DFT results

TiMoNi4 (C2/m, monoclinic) by PBEsol => volume 11.9 Å³/atom
Nb3Cr3Ga2 (R32, rhombohedral) by PBEsol => volume 14.3 Å³/atom
rock-salt zirconium carbide by PBE => volume 13.0 Å³/atom [observed: volume = 12.98 Å³/atom (298 K, diffraction)]
Pb4TeSe3 (Pm-3m, cubic) by PBEsol => volume 29.7 Å³/atom
rock-salt SnTe (Fm-3m) by vdW-DF => volume 35.9 Å³/atom [observed: volume = 31.11 Å³/atom (diffraction)]
In2AlP2As (Cm, monoclinic) by PBE => volume 25.4 Å³/atom
Bi2Sb2S3Te3 (Cm) by PBE+D3(BJ) => volume 28.6 Å³/atom
Cu2AlGaO4 (P-3m1) by r²SCAN+D3(BJ)-ATM => volume 10.3 Å³/atom